- SnBiSbTe4 in R3m, sheet, 1 layer: rev-vdW-DF2 ΔHf -0.2 eV atom⁻¹
- Na2O in Fm-3m: DFT-PBE ΔHf -1.3 eV atom⁻¹ [measured: formation enthalpy -100.7 kcal/mol (298 K)]
- β-Sn3N4 in P63/m: PET-MAD-S 1.6 (machine-learned potential) ΔHf 0.2 eV atom⁻¹
- MoPt2-type Pt2V in Immm: PET-OMAD-S (machine-learned potential) ΔHf -0.6 eV atom⁻¹ [measured: formation enthalpy -111.6 kJ/mol (direct synthesis calorimetry at 1473 K)]